First-principles data

1. InGaAlN3 (space group P3m1), (0001) biaxial strain, ε = -0.8%: LAK volume per atom 13 Å³/atom
2. epsilon-Ti2N (space group P42/mnm): GGA-PBEsol volume per atom 12 Å³/atom; vs experiment: volume = 12.37 Å³/atom (diffraction)
3. ZnBr2 (space group R-3m): r2SCAN+D3(BJ) volume per atom 25 Å³/atom; vs experiment: ZnBr2 (I41/acd): volume = 29.42 Å³/atom (diffraction)
4. LiAg2Si (space group Fm-3m): PET-OMAD-S (machine-learned potential) volume per atom 15 Å³/atom